DFT results

BaSe₂ in I4/mmm / optB88-vdW / volume 33.4 Å³/atom [expt.: BaSe2 (C2/c): volume = 33.10 Å³/atom (diffraction)]
LaScTa₂O₈ in Cm / GGA-PBE / volume 13.9 Å³/atom
SrCd₂As₂ in P3̄m1 / GGA-PBEsol / volume 25.1 Å³/atom
Ta₃Mo₂C₅ in Immm, under biaxial strain of -1% in the (100) plane / MACE-MPA-0 (machine-learned potential) / volume 10.8 Å³/atom
In₆CrO₁₂ in R3̄ / CHGNet 0.3.0 (machine-learned potential) / volume 12.4 Å³/atom
HfZr₄NbN₆ in Cm, under biaxial strain of +3% in the (001) plane / PET-MAD-S 1.6 (machine-learned potential) / volume 12.4 Å³/atom
NaBiHfTiO6 in F-43m / MACE-MPA-0+D3(BJ) (machine-learned potential) / volume 12.6 Å³/atom
CoCuAl2 in Fm-3m / r2SCAN meta-GGA / volume 12.1 Å³/atom
IrNiGe2 in Pmn21 / GGA-PBE / volume 15.0 Å³/atom
HfZrNb₂N₄ in Pmm2 / GGA-PBEsol / volume 11.0 Å³/atom
Co₄GeSi₃ in R3, +0.5% uniaxial strain parallel to [0001] / GFN1-xTB (tight binding) / volume 11.6 Å³/atom
Y₂O₂Se in I4/mmm / GGA-PBEsol / volume 17.2 Å³/atom
SnGeSe₄ in I4̄ / GGA-PBE / volume 31.9 Å³/atom
CdNi3O4 in Pm-3m / CHGNet 0.3.0 (machine-learned potential) / volume 10.7 Å³/atom
Co₃Ag in Pmmm, under biaxial strain of +1.5% in the (001) plane / PET-OMat-S (machine-learned potential) / volume 12.9 Å³/atom
Mn₂CoNiSb₂ in R3m, under biaxial strain of -1.6% in the (112̄0) plane / GGA-PBE / volume 16.4 Å³/atom
WMoO₆ in Fm3̄m, -0.5% uniaxial strain parallel to [111] / GGA-PBE / volume 13.9 Å³/atom
Zn₂GaAl₃ in Pmmm, pressure: 3 GPa / revPBE / volume 18.3 Å³/atom
lime (CaO), pressure: 6 GPa / PBE+D3 (remark: doubtful) / volume 13.2 Å³/atom [expt.: CaO (Fm-3m) at ambient pressure: volume = 13.95 Å³/atom (298 K, diffraction)]
TiCu in C2/m / SevenNet-0 (machine-learned potential) / volume 14.7 Å³/atom [expt.: TiCu (P4/mmm): volume = 14.08 Å³/atom (diffraction)]
MgMnTi₂O₆ in R3 / PBE+U / volume 10.9 Å³/atom
PbSrZrSnO6 in P4/mmm / MACE-MPA-0 (machine-learned potential) / volume 14.4 Å³/atom
InSe in I4/mcm / r2SCAN meta-GGA / volume 28.3 Å³/atom
Ti₂Fe₄InAs in R3̄m / GGA-PBE / volume 12.9 Å³/atom